First-principles data

Sr2Ti2As2OF2 (I4/mmm) was studied in r2SCAN, where its largest atomic moment equals 0.46 μB, its magnetisation equals 0.00 T and its lead of parallel spins over the best other order equals -25 meV per magnetic atom.
Li16Zn8Al16Se37S2 (P1) was studied in r2SCAN+rVV10, where its volume equals 23 Å³/atom.
ordered Na1.5Li1.5Sb (P-3m1) was studied in r2SCAN+rVV10, where its density equals 2.89 g/cm³, its energy above competing phases equals 14 meV/atom and its cohesive energy equals 2.38 eV/atom.
Within r2SCAN, TaW2Mo (Pmma) is found to have a magnetic moment of 0.0 μB/atom.
Sr3FeGaO6 (Cmmm) was studied in r2SCAN+U, where its magnetic moment equals 0.0 μB/atom.
Within r2SCAN+rVV10, vanadyl arsenate (VO(AsO4)) (Cc) is found to have a theoretical band gap of 2.3 eV.
Within r2SCAN, PdAuRe2N4 (Pmma) is found to have a volume of 11 Å³/atom.
The (0001) surface of lutetium oxyfluoride (LuOF) (R-3m) was studied in r2SCAN, where its ionization potential equals 7.0 eV.
The (110) surface of AgHgVO4 (Fdd2) was studied in r2SCAN, where its surface energy equals 0.6 J/m2.
MgCuSn2SiAs5 (P1) was studied in r2SCAN, where its density equals 4.90 g/cm³, its energy above competing phases equals 15 meV/atom and its cohesive energy equals 3.32 eV/atom.
La3BeCN2 (P4/mmm) was studied in r2SCAN, where its density equals 6.17 g/cm³, its cohesive energy equals 5.61 eV/atom and its states at Fermi level equals 0.258 per eV per atom.
Within r2SCAN+rVV10, BaSc15Te16 (P-3m1) is found to have a formation energy of -1.3 eV/atom.
Within G0W0 from r2SCAN, Si9C9F (P-3m1) is found to have a theoretical band gap by G0W0 of 2.71 eV.
Within r2SCAN, against HSE06's band edges, V_Li in LiAlGeSiN4 (I-4) is found to have a defect's acceptor level, above the valence-band top of 1.51 eV and a defect's deepest level, from the nearer band edge of 1.51 eV.
orthorhombic rubidium molybdate (Pnma) was studied in PBEsol, where its volume equals 20 Å³/atom. In the lab, Rb2MoO4 (C2/m) shows a volume of 20.24 Å³/atom (diffraction).
The (011) surface of Ca2Al2O5 (Ima2) was studied in r2SCAN (remark: may be polar), where its surface energy equals 1.7 J/m2.
Within r2SCAN, WRu2Os (Cmcm) is found to have a theoretical band gap of 0.0 eV.
thorium molybdate (ThMo2O8) (P4/nnc) was studied in r2SCAN, where its volume equals 18 Å³/atom. In the lab, ThMo2O8 (Pbca) shows a volume of 16.53 Å³/atom (diffraction).
The (401) surface of W2TeI2 (Cmcm) was studied in r2SCAN+rVV10, where its surface energy equals 0.2 J/m2.
ZrPo3 (P21/m) was studied in r2SCAN+D4, where its volume equals 33 Å³/atom.
The (001) surface of Ra6Pt2Se (C2/m) was studied in r2SCAN, where its work function equals 2.6 eV.
Within r2SCAN, indium borate (InBO3) (P-62c) is found to have a magnetic moment of 0.0 μB/atom.
Within r2SCAN+rVV10, the (10-11) surface of Nb3W2Si3C (P63/mcm) is found to have a work function of 4.3 eV.
RbSiF5 (P21) was studied in r2SCAN+rVV10, where its volume equals 14 Å³/atom.